We ran r²SCAN on MgB4 (C2/m) and found that its volume is 9 Å³ per atom. Experiment gives MgB4 (Pnma) a volume of 9.04 Å³/atom (diffraction).
We ran r²SCAN on Ca2GaSiC6 (R3m, #160) and found that its volume is 14 Å³ per atom.
When scheelite-type lutetium vanadate is calculated with GGA-PBEsol, the volume is 11 Å³ per atom. Experiment gives LuVO4 (I41/amd) a volume of 12.80 Å³/atom (298 K, diffraction).
When Mg3WN4 (Fmm2, #42) is calculated with r²SCAN+rVV10, the volume is 10 Å³ per atom.
When KHgSb (P63/mmc) is calculated with r²SCAN+rVV10, the volume is 33 Å³ per atom.
When RhPtGa2 (P21) is calculated with r²SCAN, the volume is 14 Å³ per atom.
We ran r²SCAN on Cs2Pt3Pb2 (R-3m, #166) and found that its volume is 31 Å³ per atom.
When Ca2Zn (Pnma, #62) is calculated with r²SCAN+rVV10, the volume is 32 Å³ per atom.